First-principles data

arsenopyrite FeAsS, +2.25% shear strain between [100] and [010] by HSE06 hybrid DFT (remark: doubtful: the step to a band edge, which was taken from another method's bands, may not hold here) -> computed electronic band gap 1.52 eV; vs experiment: unstrained FeAsS (P21/c): band gap = 0.78 eV
InGaSb₂ (space group P3m1, trigonal), -2.4% uniaxial strain along [11-20] by DFT (PBEsol) -> computed electronic band gap 0.00 eV; vs experiment: unstrained Ga0.5In0.5Sb (alloy, F-43m): band gap = 0.34 eV
TiMo2SnSe8 (space group C2/m), -3% uniaxial strain along [001], other dimensions held by DFT (PBE) -> computed electronic band gap 0.00 eV
GaAl2As3 (space group P3m1) by PBEsol0 -> computed electronic band gap 2.56 eV
Sn2SO3 (space group R-3m) by HSE06 hybrid DFT -> computed electronic band gap 3.12 eV
TiSiO4 (space group Pmma) by DFT (PBE) -> computed electronic band gap 3.28 eV
Ga₂AlN₃ (space group P3m1, trigonal), +0.5% biaxial strain in the (0001) plane by HSE06@PBE -> computed electronic band gap 3.41 eV; vs experiment: Ga2AlN3 (alloy, P63mc): band gap = 4.09 eV (film, photoluminescence peak)
Al2B4N5P (space group P3m1), at 1.5 GPa by rev-vdW-DF2 -> computed electronic band gap 0.00 eV